| crystal | space group | system | functional | result | experimental value |
|---|---|---|---|---|---|
| WZ indium monophosphide | - | - | GFN1-xTB (tight binding) | lowest zone-center optical phonon frequency (negative if imaginary) 46.34 1/cm | - |
| trigonal In2AlAs2Sb | P3m1, no. 156 | - | PBEsol | lowest zone-center optical phonon frequency (negative if imaginary) 29.28 1/cm | - |
| FePtNi2 | P-3m1 | - | PET-OMat-S (machine-learned potential) | lowest zone-center optical phonon frequency (negative if imaginary) 65.75 1/cm | - |
| orthorhombic ScYAl2O6 | Imm2, no. 44 | - | MACE-MPA-0+D3(BJ) (machine-learned potential) | lowest zone-center optical phonon frequency (negative if imaginary) -78.05 1/cm | - |
| WMoTe4 | - | sheet, -0.8% biaxial strain in its plane | Stillinger-Weber (force field) | lowest zone-center optical phonon frequency (negative if imaginary) 87.98 1/cm | - |
| trigonal Pt2CuAl2 | P3m1, no. 156 | - | EAM (force field) | lowest zone-center optical phonon frequency (negative if imaginary) 53.14 1/cm | - |
| NiAl2 | P-3m1 | - | PBEsol | lowest zone-center optical phonon frequency (negative if imaginary) 170.3 1/cm | - |
| MgYLuO4 | I4mm | - | SevenNet-0 (machine-learned potential) | lowest zone-center optical phonon frequency (negative if imaginary) -156.8 1/cm | - |
| 4H-carborundum | P63mc, no. 186 | (0001)-plane biaxial strain: +4.5%, cell clamped out of plane | PBEsol | lowest zone-center optical phonon frequency (negative if imaginary) 187.6 1/cm; average electronic part of the relative permittivity 7.496 | unstrained SiC (4-layer polytype, P63mc): electronic permittivity 6.78 (along c, fit to measured refractive indices) |
| LiScAuSn | F-43m | - | PET-OMat-S (machine-learned potential) | lowest zone-center optical phonon frequency (negative if imaginary) 105.1 1/cm | - |
| orthorhombic boron nitride | Fmm2, no. 42 | (010) biaxial strain, ε = +1.5% | rev-vdW-DF2 | lowest zone-center optical phonon frequency (negative if imaginary) 749.7 1/cm | - |
| SnGeS2Se2 | P2/m | - | PBE+D3(BJ) | lowest zone-center optical phonon frequency (negative if imaginary) 69.96 1/cm | - |